Task: estimate the SevenNet-0 (machine-learned potential) result for C1 Cs1 F1 O3 Sr1 (P-6m2).
Answer: average volume per atom 18 Å³ per atom

Q: What does SevenNet-0 (machine-learned potential) give for Zn3Se2Te (Imm2)?
A: The lowest optical-branch frequency at the BZ center (negative for an imaginary mode) is 55.34 cm⁻¹.

Task: estimate the HSE06 result for Au1 Y3 Zn2 (P4/mmm).
Answer: C<sub>33</sub> 104.5 GPa, C<sub>44</sub> 46.51 GPa, Poisson's ratio ν<sub>H</sub> in the Hill approximation 0.271, v<sub>L</sub> (polycrystal) 4.090 km s⁻¹, speed of sound (shear waves, polycrystal) 2.293 km s⁻¹ and Debye temperature Θ<sub>D</sub> from the average sound velocity 266.9 K

Task: estimate the r2SCAN result for Au2 Ni1 Zn1 (P4mm).
Answer: DOS near E<sub>F</sub> (about ±0.2 eV) 0.408 states/eV per atom, mean magnitude of the group velocity on the Fermi surface 7.190 10⁵ m/s, ħω_p (directional average) 6.484 eV, intraband plasma energy for polarisation parallel to the basal plane 6.223 eV, Drude plasma frequency for light polarized along c 6.978 eV and product of resistivity and electron mean free path, averaged over directions 9.174 10⁻¹⁶ Ω m²

Task: estimate the r2SCAN result for Nb4AlC2P (P-6m2).
Answer: phonon-induced electrical resistivity parallel to the basal plane at 300 K 19.79 μΩ cm, phonon contribution to the c-axis resistivity at 300 K 73.83 μΩ cm, λ<sub>ep</sub> 0.461 and electron mean free path at 300 K 6.244 nm

Q: What does r2SCAN+D3(BJ) give for Zn4S2SeTe (Pm) (+0.8% uniaxial strain along [100])?
A: The ε<sub>∞</sub> (isotropic average) is 6.261 and the mean long-wavelength refractive index is 2.502.

Q: What does r2SCAN give for AuCu3Zn4 (P4/mmm)?
A: The lowest optical-branch frequency at the BZ center (negative for an imaginary mode) is 78.30 cm⁻¹.

Q: What does PBEsol give for As2 Mg1 S6 (C2/m) (remark: without LO-TO splitting)?
A: The highest Γ-point phonon frequency is 407 cm⁻¹.

Task: estimate the HISS result for MoZn2Al (P4/mmm) (+4.5% shear strain between [100] and [001]).
Answer: calculated electronic band gap 0.0 eV

Task: estimate the r2SCAN result for Au1 Cu1 Hg1 Se4 Si1 (I-4).
Answer: ΔE<sub>f</sub> -0.3 eV/atom

Q: What does MACE-MPA-0 (machine-learned potential) give for Co1 Si1 Sr1 (P4/nmm)?
A: The ΔE<sub>f</sub> is -0.5 eV/atom.

Q: What does optB86b-vdW give for Al5 Co1 Mo1 (P4/mmm)?
A: The average volume per atom is 15 Å³ per atom.

Q: What does r2SCAN+D3(BJ)-ATM give for AgBC4N4 (P-43m)?
A: The average volume per atom is 19 Å³ per atom.

Task: estimate the r2SCAN result for Be2 Se2 Te1 Zn1 (I-4m2).
Answer: average volume per atom 21 Å³ per atom

Q: What does GW (G₀W₀@PBEsol) give for MgZn5Te6 (P3m1) (+1.6% biaxial strain in the (10-10) plane)?
A: The calculated electronic band gap is 2.0 eV.

Task: estimate the r2SCAN result for Ba1 F6 W1 (Fm-3m).
Answer: mass per unit volume 3.825 g/cm^3, average nearest-neighbor distance 2.042 angstrom, cell length a 9.108 angstrom and mean distance between the barium site and the 6 closest atoms 2.590 angstrom

Task: estimate the PET-MAD-S 1.6 (machine-learned potential) result for Ba4Au2AsP (P2/m) (remark: without LO-TO splitting).
Answer: highest Γ-point phonon frequency 200 cm⁻¹

Task: estimate the WC result for rock salt sodium chloride (+0.8% (110) biaxial strain).
Answer: total energy per atom referenced to zero strain 0.242 meV atom⁻¹ and direction-averaged in-plane stress σ<sub>ip</sub> (positive for tension) 0.384 GPa

Task: estimate the HISS+SOC result for Al1 Pt3 (Pm-3m) (biaxially strained by +1.6% in the (110) plane, cell otherwise fixed).
Answer: calculated electronic band gap 0.0 eV

Q: What does HISS give for ZrHfN2 (Pmma)?
A: The calculated electronic band gap is 0.0 eV.

Q: What does r2SCAN give for Ca1 Ge4 O9 (C2) (-0.5% (010) biaxial strain) (remark: without LO-TO splitting)?
A: The highest Γ-point phonon frequency is 910 cm⁻¹.

Task: estimate the HSE06 result for Ba2Ag2S2Se (C2/m) (+3% biaxial strain in the (001) plane, other dimensions held).
Answer: calculated smallest direct gap 2.052 eV, total energy per atom referenced to zero strain 14.57 meV atom⁻¹ and direction-averaged in-plane stress σ<sub>ip</sub> (positive for tension) 2.527 GPa

Task: estimate the r2SCAN+D4+SOC result for Ag2 Ba1 P2 Sr1 (P-3m1).
Answer: average volume per atom 24 Å³ per atom

Task: estimate the LDA result for AgCuO2 (Pmmm).
Answer: ΔE<sub>f</sub> -0.6 eV/atom

Q: What does PBEsol give for Ba1 Br1 H1 S1 (P6<sub>3</sub>mc)?
A: The static k value is 7.

Task: estimate the vdW-DF-cx result for Al4 In3 Sb7 (R3m) (remark: doubtful: it includes the strain energy of another functional's geometry).
Answer: ΔE<sub>f</sub> -0.1 eV/atom

Task: estimate the OFR2 result for Ni1 Pt1 Si4 (R-3m).
Answer: average volume per atom 15 Å³ per atom

Task: estimate the SevenNet-0 (machine-learned potential) result for Ag1 Al1 Hf1 Pd1 (F-43m) (remark: without LO-TO splitting).
Answer: highest Γ-point phonon frequency 225 cm⁻¹

Q: What does PET-OMAD-S (machine-learned potential) give for Be1 Cu2 Se4 Si1 (I-42m)?
A: The ΔE<sub>f</sub> is -0.4 eV/atom.

Task: estimate the HSE06 result for BaSr3Cl4F4 (I4mm).
Answer: effective mass of electrons 0.49 m_e

Q: What does DSH give for Ag2 Ba1 Te2 (I4/mmm)?
A: The calculated smallest direct gap is 1.529 eV.

In the lab, LuH2 (Fm-3m) shows a volume of 10.62 Å³/atom (diffraction).
Q: What does r2SCAN+D3(BJ)-ATM give for fluorite-type lutetium dihydride (Fm-3m)?
A: The average volume per atom is 10 Å³ per atom.